Simulation summary

* geikielite (magnesium titanate), -1.5% uniaxial deformation along [0001]: LDA calculated band gap 3.60 eV; vs observed: unstrained MgTiO3 (R-3): band gap = 3.7 eV (298 K)
* tetragonal FeRh2Zn in P4/mmm, no. 123: PET-OMat-S (machine-learned potential) Hill shear modulus 77.84 GPa, polycrystalline Young's modulus (Hill) 203.7 GPa, elastic stiffness c11 257.6 GPa, elastic stiffness c12 149.9 GPa, elastic stiffness c13 135.4 GPa, elastic stiffness c33 242.3 GPa
* monoclinic Be2Si2P3Sb in C2, no. 5, constrained to the Be2Si2P3As lattice: PBEsol Hill shear modulus 64.11 GPa, polycrystalline Young's modulus (Hill) 161.1 GPa, Voigt-Reuss-Hill Poisson ratio ν_VRH 0.256, polycrystalline longitudinal elastic wave velocity vl 7.474 km/s, vt (polycrystal) 4.278 km/s
* TiSb3P in Pm, +1% uniaxial strain along [010]: r2SCAN distance from P to its farthest first-shell neighbor 2.813 Å, mean transverse normal strain -0.241 %
* tetragonal YHf4Mn5 in P4/mmm, no. 123: PBEsol formation energy from the elements -0.02 eV/atom
* CaIn2Pb in P4/mmm: WC formation energy from the elements -0.38 eV/atom
* Ag2CrO2 in P-3m1, spins parallel: HSE12s magnetic moment 0.59 μ_B/atom
* rhombohedral Rh3PtCu3 in R3m, no. 160: MS1 (remark: doubtful: it includes the strain energy of another functional's geometry) formation energy from the elements 0.04 eV/atom
* rhombohedral SrSnTi2O6 in R3, no. 146, under an applied pressure of 4 GPa: r2SCAN V/N 13.6 Å³ per atom
* orthorhombic YSc2InN4 in Pmmm, no. 47: PET-OMat-S (machine-learned potential) formation energy from the elements -1.30 eV/atom
* orthorhombic Ba3HfTi2O9 in Amm2, no. 38, -0.75% biaxial strain parallel to (010): r2SCAN V/N 13.4 Å³ per atom
* rhombohedral Cd2Zn3S2Te3 in R3m, no. 160, -2% biaxial strain parallel to (0001): HSE06 unit-cell edge length a 4.177 Å, lattice parameter c 53.20 Å, density 5.378 g cm⁻³, ⟨dNN⟩ 2.542 Å, shortest bond length from Te to its first coordination sphere 2.607 Å, distance from Te to its farthest first-shell neighbor 2.795 Å
* trigonal Nb2SSeTe2 in P3m1, no. 156, 4% unlike-species pairs, P3m1 ordering: HSE06+D3(BJ) (remark: doubtful: it includes the strain energy of another functional's geometry) formation energy from the elements -0.77 eV/atom
* reidite (zirconium silicate): rigid-ion Morse (force field) V/N 9.9 Å³ per atom; vs observed: volume = 9.81 Å³/atom (diffraction)
* tetragonal Ba2Cu2STeF2 in P4mm, no. 99: r2SCAN formation energy from the elements -2.21 eV/atom
* tetragonal SrMnBi2 in I-4m2, no. 119, under an applied pressure of 1.5 GPa: SevenNet-l3i5 (machine-learned potential) V/N 29.2 Å³ per atom; vs observed: SrMnBi2 (I4/mmm) at ambient pressure: volume = 30.32 Å³/atom (diffraction)
* orthorhombic TaPt2Ni in Pmmn, no. 59: EAM (force field) Hill shear modulus 49.77 GPa, polycrystalline Young's modulus (Hill) 138.1 GPa, Voigt-Reuss-Hill Poisson ratio ν_VRH 0.387, polycrystalline longitudinal elastic wave velocity vl 3.878 km/s, vt (polycrystal) 1.665 km/s, θD^el 229.4 K
* orthorhombic Au6ZnGa in Fmmm, no. 69: PBEsol calculated band gap 0.00 eV
* triclinic C4H5N3O2 in P1, no. 1, under an applied pressure of 1.5 GPa: r²SCAN+D3(BJ) V/N 8.6 Å³ per atom; vs observed: C4H5N3O2 (P1) at ambient pressure: volume = 9.69 Å³/atom (105 K, diffraction)
* CaAgSn2 in P4/nmm, on the lattice of CaAgBi2: PBEsol ⟨dNN⟩ 3.079 Å, average distance from the Sn site to its first coordination shell 3.371 Å
* monoclinic BeAs2 in C2/c, no. 15, +1.6% biaxial strain parallel to (001): r2SCAN V/N 19.3 Å³ per atom
* orthorhombic Hf4TiTa in Amm2, no. 38: WC calculated band gap 0.00 eV
* triclinic Cr4Al11 in P-1, no. 2, under an applied pressure of 8 GPa: r2SCAN (remark: doubtful: the cells may differ in a second way, such as a distortion that only some of them made, so their differences needn't come from the stated change) magnetic moment 0.07 μ_B/atom
* trigonal TlGeP in P3m1, no. 156: PET-OMat-S (machine-learned potential) V/N 27.1 Å³ per atom